Calculated properties

crystal & space group & case & theory & remark & E$_{form}$ [eV/atom] & lab value \\
\hline
ZrW4Se10 & P-3m1 & - & r²SCAN+rVV10 & - & -0.52 & - \\
Sn$_4$Cu$_2$Ag & #12 & - & BEEF-vdW & doubtful: it includes the strain energy of another functional's geometry & 0.07 & - \\
Sc$_2$KRbS$_4$ & #187 & - & PET-MAD-S 1.6+D3(BJ) (machine-learned potential) & - & -2.14 & - \\
Fe5AlSi4 & P4/mmm & - & DFT-HSE06 & doubtful: it includes the strain energy of another functional's geometry & 0.00 & - \\
PbSn$_2$Si$_5$ & #35 & - & DFT (LDA) & - & 0.19 & - \\
Rb$_3$KIn$_4$Bi$_4$H$_4$ & R3m, no. 160 & - & PET-OMAD-S (machine-learned potential) & - & -0.22 & - \\
Pt$_5$V$_3$ & #65 & - & SevenNet-0 (machine-learned potential) & - & -0.52 & - \\
Cs5KSb2 & P-6m2 & - & SevenNet-0 (machine-learned potential) & - & -0.42 & - \\
HgAlNO & Pmma & - & DFT-r2SCAN & - & -1.22 & - \\
Sn$_4$ZnCo$_2$ & #166 & - & OFR2 & doubtful: it includes the strain energy of another functional's geometry & -0.06 & - \\
Ni$_3$N$_2$ & #167 & - & DFT (LDA) & doubtful: it includes the strain energy of another functional's geometry & 0.23 & - \\
NiCe & #63 & - & OFR2 & - & -0.26 & formation enthalpy = -60.6 kJ/mol (powder, high-temperature direct synthesis calorimetry) \\
RuW$_5$Ta$_6$ & #71 & - & SOGGA11 & - & -0.18 & - \\
Ga$_4$GeO$_4$ & #36 & - & DFT-HSE06 & - & -1.43 & - \\
NiIr$_2$HfGe$_2$ & #115 & - & MS1 & doubtful: it includes the strain energy of another functional's geometry & -0.31 & - \\
Cu$_2$Mg$_2$Sr$_3$As$_4$ & #164 & - & PET-OMat-S+D3(BJ) (machine-learned potential) & - & -0.86 & - \\
Fe$_3$Na$_5$K$_4$F$_{18}$ & #164 & - & PBE+U & - & -2.90 & - \\
CaBa$_2$O$_3$ & #164 & - & DFT-PBEsol & - & -2.71 & - \\
Ti3N4 & Pnma & - & MACE-MPA-0 (machine-learned potential) & - & -1.39 & - \\
Sc$_2$SrBaF$_{10}$ & #5 & - & PET-MAD-S 1.6 (machine-learned potential) & - & -4.24 & - \\
InScYN$_3$ & #44 & - & AM05 & doubtful: it includes the strain energy of another functional's geometry & -1.31 & - \\
Ge$_6$Si$_5$C$_5$ & #8 & - & WC & doubtful: it includes the strain energy of another functional's geometry & 0.48 & - \\
BiCa$_4$Te$_2$Br & #3 & - & DFT-PBEsol & - & -1.50 & - \\
famatinite-type In3GaAs4 & I-42m & - & AM05 & doubtful: it includes the strain energy of another functional's geometry & -0.25 & - \\
RuGe & P63/mmc & started as NiAs type & RPA@r²SCAN & - & -0.10 & - \\
Fe$_2$TiSc & #123 & - & PET-OMat-S (machine-learned potential) & - & -0.24 & - \\
AgNi$_4$Ca$_2$Sb$_3$ & #115 & - & MS1 & doubtful: it includes the strain energy of another functional's geometry & -0.46 & - \\
MoNbSi$_3$C$_5$ & #156 & - & SevenNet-l3i5 (machine-learned potential) & - & 0.01 & - \\
Sn$_4$SiGe$_3$ & #160 & - & SCAN & - & 0.12 & - \\
PtMoSe4 & C2/m & - & SCAN+rVV10 & doubtful: it includes the strain energy of another functional's geometry & -0.28 & - \\
SbSe$_2$ & #164 & - & rev-vdW-DF2 & - & -0.16 & - \\
ZnAl$_2$B$_6$ & P6/mmm, no. 191 & - & AM05 & - & 0.04 & - \\